Calculated properties

With derived from a Pourbaix diagram (r2SCAN+U, with tabulated energies of ions and oxides), we obtain for NiSnO3 [R-3, rhombohedral] a largest driving force per Ni atom to decompose in water at pH 0 from 1.23 to 1.8 V of 1.35 eV.